According to HSE06 hybrid DFT, the lutetium scandium nitride LuScN2 (R3m) has a calculated smallest direct gap of 1.644 eV. At the optB86b-vdW level, ThSe2Cl2 (C2/m) (+3% biaxial strain in the (001) plane, other dimensions held) shows a calculated smallest direct gap of 1.141 eV. According to DD-RSH-CAM, SrLa2SnO6 (R-3) (-4.5% uniaxial strain along [11-20]) has a calculated smallest direct gap of 7.216 eV. According to HISS+SOC, the magnesium zinc sulfide MgZn2S3 (Cmc21) has a calculated smallest direct gap of 4.247 eV. According to HSE06 hybrid DFT, rubidium hydrogen sulfide (Cmcm) (at 4.5 GPa) has a calculated smallest direct gap of 4.376 eV. According to DSH, Mg2SiTe4 (I-42m) has a calculated smallest direct gap of 3.206 eV. At the HSE12s level, 1T-SnSe2 (P-3m1) (+1.5% biaxial strain in the (0001) plane) shows a calculated smallest direct gap of 1.551 eV. Measurements on unstrained SnSe2 (P-3m1) find a smallest direct gap of 1.62 eV (optical measurement). According to PBE0, the potassium thallium indium bromide KTl2InBr4 (P2/m) (-1.6% biaxial strain in the (100) plane) has a calculated smallest direct gap of 3.125 eV. According to HSE06 hybrid DFT, indium niobate (Pnc2) has a calculated smallest direct gap of 4.940 eV. At the HSE06 hybrid DFT level, barium tungstate (P21/m) shows a calculated smallest direct gap of 3.863 eV. According to MS2, BaHOBr (P63mc) has a calculated smallest direct gap of 5.102 eV. According to vdW-DF3-opt1, bismuth sulfide chloride (P3m1) (on the lattice of BiSBr) has a calculated smallest direct gap of 1.654 eV. In the lab, unstrained BiSCl (SbSI type, Pnma) shows a band gap of 1.89 eV. According to DFT-LDA, Ti3GeO8 (P-4m2) (on the lattice of Sn3GeO8) has a calculated smallest direct gap of 1.942 eV. At the HSE06 hybrid DFT level, zinc silicon nitride (R3m) (at 3 GPa) shows a calculated smallest direct gap of 2.108 eV. At the HSE06 hybrid DFT level, Ba2CN2F2 (P-3m1) (on the lattice of Sr2CN2F2) shows a calculated smallest direct gap of 5.431 eV. According to GLLB-SC, Ba3SSe2 (Immm) has a calculated smallest direct gap of 4.315 eV. At the rVV10 level, SbTeS2 (P1) (on the lattice of AsTeS2) shows a calculated smallest direct gap of 0.473 eV. At the HSE06 hybrid DFT level, AlGa3P3As (Pm) shows a calculated smallest direct gap of 2.063 eV. According to TASK, ordered Zn0.25Hg0.75S (I-42m) has a calculated smallest direct gap of 0.999 eV. At the r2SCAN meta-GGA level, HgCdSSe (R3m) shows a calculated smallest direct gap of 0.195 eV. At the HSE06 hybrid DFT level, Cu2GeS2Se (Imm2) (+1% biaxial strain in the (001) plane, other dimensions held) (remark: doubtful) shows a calculated smallest direct gap of 0.687 eV. According to r2SCAN0, the scandium indium nitride Sc2InN3 (P-3m1) (at 4 GPa) has a calculated smallest direct gap of 4.332 eV. According to DFT (PBEsol), the silver lead bromide AgPb2Br5 (C2/c) has a calculated smallest direct gap of 1.755 eV. At the evGW0@r2SCAN level, the vanadium niobium oxide VNbO5 (P4/nmm) shows a calculated smallest direct gap of 3.587 eV.